According to r2SCAN, the point defect $\mathrm{Ti_{Ta}}$ (8-fold site) in Ta$_3$Ru$_5$B$_2$ [P4/mbm] (1 in 12) has a near-Fermi-level density of states (DOS, window half-width ≈ 0.4 eV) of 0.178 states/eV per atom.
At the RPBE level, rhombohedral CrCl3 [R-3] shows a net magnetization of 0.75 μB/atom. Experimentally, it has a saturation moment per atom of 0.72 μB (in a saturating field, magnetometry).
At the PBE level, a (100)-oriented surface of CdZn$_4$STe$_4$ [Imm2] (8.7 Å film) shows a mean nearest-neighbour distance of 2.529 angstrom, a geometric slab thickness excluding atomic radii of 7.184 angstrom and a shortest nearest-neighbor distance of 2.288 angstrom.
According to revTPSS, a (001)-oriented surface of gamma-LiAlO$_2$ (11.0 Å film) (remark: doubtful: it includes the strain energy of another functional's geometry) has a specific surface energy of 1.67 J/m2.
According to PBEsol, Lu$_2$TaNbO$_8$ [P2] has a calculated energy gap of 3.53 eV.
According to PBEsol, a (010)-oriented surface of GeSiO$_4$ [Cmmm] (15.3 Å film) has a specific surface energy of 1.15 J/m2.
According to PET-OMAD-S+D3(BJ) (machine-learned potential), SnSSe [P3m1] has an average volume per atom of 22.4 Å³/atom.
At the PBEsol level, a nanosheet of CoSO [P3m1] (1 layer) shows a near-Fermi-level density of states (DOS, window half-width ≈ 0.2 eV) of 0.958 states/eV per atom.
At the LAK level, the point defect $\mathrm{Zr_{Hf}}$ in a sheet of SnGeHf$_2$O$_6$ (1 in 6) (remark: doubtful) shows an EA of 2.71 eV.
At the LDA level, a (100)-oriented surface of TiNbO$_4$ [Cmmm] (9.9 Å film) shows a near-Fermi-level density of states (DOS, window half-width ≈ 0.2 eV) of 0.443 states/eV per atom.
According to HSE06@PBE, a (100)-oriented surface of InGaP$_2$ [Pmn2$_1$] (6.0 Å film) has a calculated energy gap of 1.17 eV. As measured, bulk InGaP2 (phase not stated) has a band gap of 1.8 eV.
According to LDA, the point defect $\mathrm{V_{W}}^{0}$ in NbWS$_2$Se$_2$ [P-6m2] (24-atom cell) has a near-Fermi-level density of states (DOS, window half-width ≈ 0.4 eV) of 0.742 states/eV per atom.